Calculated properties

crystal  space group  case  method  remark  result  expt.
orthorhombic Co₃Ni₂Si₁₀  Immm  -  PET-OMat-S (machine-learned potential)  -  G_Hill 52.51 GPa; Hill Young's modulus E_H 141.4 GPa; polycrystalline Poisson's ratio ν (Hill average) 0.346; speed of sound (longitudinal, polycrystalline) 6.725 km/s; shear sound speed (polycrystalline) 3.262 km/s; elastic-constant Debye temperature T_D 465.3 K  -
trigonal Mg₃Sb₂  P3̄m1  -  LAK  -  G_Hill 15.12 GPa; Hill Young's modulus E_H 40.61 GPa; single-crystal elastic constant C11 78.61 GPa; single-crystal elastic constant C12 37.46 GPa; single-crystal elastic constant C13 18.03 GPa  shear modulus 15.7 GPa (resonant ultrasound spectroscopy), Young's modulus 41 GPa (approximate value)
tetragonal InGaSc₂N₄  P4̄2m  -  DFT (PBE)  -  G_Hill 49.37 GPa; Hill Young's modulus E_H 132.4 GPa; single-crystal elastic constant C11 177.0 GPa; single-crystal elastic constant C12 125.8 GPa; single-crystal elastic constant C13 116.0 GPa  -
hexagonal InAs  P6₃mc  fixed InSb cell  DFT (PBEsol)  doubtful  G_Hill 20.31 GPa; Hill Young's modulus E_H 43.50 GPa; single-crystal elastic constant C11 46.02 GPa; single-crystal elastic constant C12 5.47 GPa; single-crystal elastic constant C13 -0.16 GPa; single-crystal elastic constant C33 49.67 GPa  unstrained InAs (F-43m): shear modulus 30.5 GPa (isotropic average), Young's modulus 76 GPa (polycrystal)